Simulation summary

tetragonal Cr-Pt compound CrPt3 (I4/mmm, no. 139) (spins ferromagnetic) was studied in DFT (PBEsol), where its a equals 3.854 Å, its lattice constant c equals 15.46 Å, its theoretical density equals 18.43 g/cm3 and its average nearest-neighbor distance equals 2.712 Å. Within DFT (PBEsol), monoclinic Ag4Hg2Sn2SeS3Te4 (Cm, no. 8) (at 2 GPa) is found to have an a of 11.84 Å, a b of 8.728 Å, a lattice constant c of 8.407 Å, a theoretical density of 6.710 g/cm3, an average nearest-neighbor distance of 2.525 Å and a shortest center-to-vertex distance in the Ag coordination polyhedron of 2.428 Å. Within r2SCAN meta-GGA, Sr2Cu3O5 (Immm) (-2.25% biaxial strain in the (001) plane) is found to have an a of 3.351 Å, a b of 3.829 Å, a lattice constant c of 18.89 Å, a theoretical density of 6.110 g/cm3, an average nearest-neighbor distance of 2.050 Å and a shortest center-to-vertex distance in the O coordination polyhedron of 1.915 Å. tetragonal Ta-V compound Ta3V4 (I4/mmm, no. 139) was studied in r2SCAN meta-GGA, where its a equals 3.125 Å, its lattice constant c equals 22.02 Å, its theoretical density equals 11.53 g/cm3 and its average nearest-neighbor distance equals 2.683 Å. tetragonal Ru-Au-Ga compound Ru4AuGa5 (P4/mmm, no. 123) was studied in r2SCAN meta-GGA, where its a equals 3.064 Å, its lattice constant c equals 14.97 Å, its theoretical density equals 11.22 g/cm3 and its average nearest-neighbor distance equals 2.582 Å. MnCu3Zn4 (P4/mmm) was studied in DFT (PBEsol), where its a equals 2.699 Å, its lattice constant c equals 13.65 Å, its theoretical density equals 8.469 g/cm3, its average nearest-neighbor distance equals 2.555 Å, its shortest center-to-vertex distance in the Zn coordination polyhedron equals 2.549 Å and its maximum first-shell bond length around zinc equals 2.699 Å. full-Heusler FeCo2Ga (at 1.5 GPa) was studied in DFT (PBEsol), where its a equals 5.647 Å, its theoretical density equals 8.978 g/cm3, its average nearest-neighbor distance equals 2.445 Å, its shortest center-to-vertex distance in the Fe coordination polyhedron equals 2.445 Å, its maximum first-shell bond length around iron equals 2.445 Å and its relative volume change equals -0.673 %. Experimentally, FeCo2Ga (Fm-3m) at ambient pressure has a = 5.737 Å (diffraction). Ni2AgRu4 (Imm2) was studied in DFT (PBEsol), where its a equals 2.675 Å, its b equals 3.644 Å, its lattice constant c equals 18.72 Å, its theoretical density equals 11.46 g/cm3 and its average nearest-neighbor distance equals 2.553 Å. Within HSE06 hybrid DFT, trigonal cesium lead indium chloride (CsPbInCl6) (P312, no. 149) (-1.5% biaxial strain in the (0001) plane) is found to have an a of 7.103 Å, a lattice constant c of 7.697 Å, a theoretical density of 3.296 g/cm3, an average nearest-neighbor distance of 2.683 Å, a shortest center-to-vertex distance in the Cl coordination polyhedron of 2.534 Å and a maximum first-shell bond length around chlorine of 2.534 Å. Within r2SCAN meta-GGA, rutile MoO2 (P42/mnm) (+0.75% biaxial strain in the (110) plane) is found to have an a of 4.644 Å, a lattice constant c of 3.213 Å, a theoretical density of 6.135 g/cm3, an average nearest-neighbor distance of 2.005 Å, a shortest center-to-vertex distance in the Mo coordination polyhedron of 1.994 Å and a maximum first-shell bond length around molybdenum of 2.058 Å. In the lab, unstrained MoO2 (P42/mnm) shows a = 4.847, c = 2.814 Å (diffraction). In the lab, unstrained MoO2 (rutile-type) shows a density of 6.47 g/cm³. Within DFT (PBEsol), trigonal Zn3STe2 (P3m1, no. 156) is found to have an a of 4.128 Å, a lattice constant c of 20.33 Å, a theoretical density of 5.353 g/cm3 and an average nearest-neighbor distance of 2.474 Å. NbPtS2TeSe (P1) (P1 order with 80% unlike pairs) was studied in r2SCAN+D3(BJ), where its a equals 6.939 Å, its b equals 7.010 Å, its lattice constant c equals 7.086 Å, its theoretical density equals 7.087 g/cm3 and its average nearest-neighbor distance equals 2.456 Å. Within r2SCAN meta-GGA, orthorhombic Ti-Ta-Ru compound Ti5TaRu6 (Cmmm, no. 65) (-2% biaxial strain in the (100) plane) is found to have an a of 4.442 Å, a b of 12.83 Å, a lattice constant c of 6.041 Å, a theoretical density of 9.906 g/cm3, an average nearest-neighbor distance of 2.607 Å and a shortest center-to-vertex distance in the Ru coordination polyhedron of 2.601 Å. Within DFT (PBEsol), tetragonal scandium rhodium nickel boride (ScRh2NiB) (P4/mmm, no. 123) is found to have an a of 4.077 Å, a lattice constant c of 3.850 Å, a theoretical density of 8.308 g/cm3 and an average nearest-neighbor distance of 2.146 Å. Within DFT (PBEsol), hexagonal V3Nb3Ge2Si (P-62m, no. 189) (at 10 GPa) is found to have an a of 6.679 Å, a lattice constant c of 3.306 Å, a theoretical density of 7.866 g/cm3, an average nearest-neighbor distance of 2.491 Å, a shortest center-to-vertex distance in the V coordination polyhedron of 2.369 Å and a maximum first-shell bond length around vanadium of 2.938 Å. tetragonal Mg-La-Zn compound MgLa2Zn3 (P4/mmm, no. 123) was studied in r2SCAN meta-GGA, where its a equals 3.500 Å, its lattice constant c equals 11.37 Å, its theoretical density equals 5.941 g/cm3, its average nearest-neighbor distance equals 3.059 Å, its shortest center-to-vertex distance in the Mg coordination polyhedron equals 2.891 Å and its maximum first-shell bond length around magnesium equals 2.891 Å.